A neutral S-site vacancy (next to 3 W) in ordered W₀.₅Mo₀.₅S₂ (P6̄m2) (24 atoms/cell) was studied in HSE06 hybrid DFT, where its calculated largest eigenvalue gap in the neighborhood of the Fermi level equals 0.995 eV and its calculated ε(lowest unoccupied) − ε(highest occupied) equals 0.995 eV. In experiments on undoped W0.5Mo0.5S2 (alloy, P63/mmc), the band gap is 1.4 eV (photoluminescence at ambient conditions).
hcp Pd(0001) (9.1 Å thick) was studied in DFT (PBEsol), where its average DOS within approximately ±0.2 eV of the Fermi level equals 2.250 states/eV per atom.
Within PBE0@PBE, Al₂Si₂O₇(001) (C2/c) (13.2 Å thick) is found to have a calculated energy gap of 7.19 eV.
Within DFT (PBE), monoclinic ZnWO₄(001) (7.5 Å thick) is found to have a calculated energy gap of 2.74 eV.
Within SevenNet-l3i5 (machine-learned potential), In₂Si₂₅C₂₇ (Imm2) (middle dopant–dopant configuration) is found to have a pair interaction energy (negative = attractive) of -0.176 eV.
A Cl-on-O substitution (next to 1 Si and 2 Sn) in ordered Sn₀.₇₅Si₀.₂₅O₂ (Cmmm) (1 of 16 replaced) was studied in DFT (PBE), where its unit-cell parameter a equals 7.191 angstrom, its lattice parameter b equals 6.654 angstrom, its cell parameter along the c axis equals 6.245 angstrom, its doped-site bond distance d_avg, averaged over the 3 nearest neighbours equals 2.438 angstrom and its relative change in volume per atom equals 9.656 %.
The (010) surface of Pb2ZrTiO6 (Amm2) (16.0 Å film) was studied in HSEsol, where its calculated energy gap equals 3.42 eV.
Within DFT (PBEsol), a (001) film of ZrO2 (about 8 Å thick, with Se for the outermost O) is found to have an EA of 5.10 eV.
A neutral P-site vacancy (site 2 of 5) in Al₆P₅As (P3m1) (48 atoms/cell) was studied in DFT (PBEsol) (remark: doubtful: the moment doesn't fit the electron count, so bands are partly filled on this k-mesh), where its total spin magnetic moment of the cell equals 0.778 Bohr magnetons and its largest atomic spin magnetic moment equals 0.042 Bohr magnetons.
Within LAK, In4NAs2Sb (Pmm2) (remark: doubtful: it includes the strain energy of another functional's geometry) is found to have an enthalpy of formation of -0.14 eV per atom.
A neutral Be-site vacancy (site 3 of 5) in Be₅CdO₆ (Cm) (36 atoms/cell) was studied in HSE06+D3(BJ)-ATM, where its calculated largest eigenvalue gap in the neighborhood of the Fermi level equals 3.045 eV, its calculated ε(lowest unoccupied) − ε(highest occupied) equals 0.135 eV, its total spin magnetic moment of the cell equals 2 Bohr magnetons and its largest atomic spin magnetic moment equals 0.527 Bohr magnetons.
Within PW91, the (11-20) surface of GeSi5 (P3m1) (7.8 Å film, hydrogen-capped) (remark: doubtful: it includes the strain energy of another functional's geometry) is found to have a surface energy referenced to the bulk and molecular H₂ of 0.041 J/m^2.
Within SevenNet-l3i5+D3(BJ) (machine-learned potential), YOI (P4/nmm) is found to have an enthalpy of formation of -2.92 eV per atom.
ordered Hf₀.₅Zr₀.₅O₂ (Pmmn) was studied in MACE-MPA-0 (machine-learned potential), where its V/N equals 11.5 A^3/atom.
Within PBE0@PBE, β-Ga₂O₃(100) (C2/m) (12.1 Å thick) is found to have an EA of 4.38 eV. In experiments on it, the electron affinity is 4 eV (single crystal, (100) face, photoemission spectroscopy).
ordered Ta₀.₅Nb₀.₅P (Imm2) was studied in PET-OMat-S+D3(BJ) (machine-learned potential), where its arithmetic mean of the Voigt and Reuss shear moduli equals 119.1 GPa, its E_VRH equals 299.7 GPa and its Poisson's ratio (Hill) equals 0.258.
Within DFT (PBE), Fe₂Co₅(100) (C2/m) (8.1 Å thick) (remark: doubtful: it includes the strain energy of another functional's geometry) is found to have a surface energy σ of 2.31 J/m^2.
Mg₃Li₂Au(101̄0) (P3̄m1) (12.0 Å thick) was studied in DFT (PBEsol), where its average DOS within approximately ±0.2 eV of the Fermi level equals 0.416 states/eV per atom.
A 2D form of alpha-PbO (4 monolayers) was studied in rev-vdW-DF2, where its cleavage energy equals 0.29 J/m^2.
The (100) surface of Zn5Se4Te (I-4m2) (8.1 Å film) was studied in HSEsol, where its EA equals 3.38 eV.
Within r²SCAN+D3(BJ)-ATM, a Cu-on-Mg substitution in ordered Mg₀.₄Zn₀.₆O (Imm2) (1 of 6 replaced) is found to have a total spin magnetic moment of the cell of 1 Bohr magnetons and a largest atomic spin magnetic moment of 0.653 Bohr magnetons.
GaBN₂(112̄0) (P3m1) (4.3 Å thick) was studied in vdW-DF-cx, where its EA equals 3.72 eV.
SrEuMg₄Sb₄ (P2/m) was studied in PW91+U, where its largest atomic spin magnetic moment equals 6.746 Bohr magnetons.
Within r2SCAN meta-GGA, ordered Mg₀.₅Cd₀.₅S (P4/mmm) (remark: doubtful: it includes the strain energy of another functional's geometry) is found to have an enthalpy of formation of -1.16 eV per atom.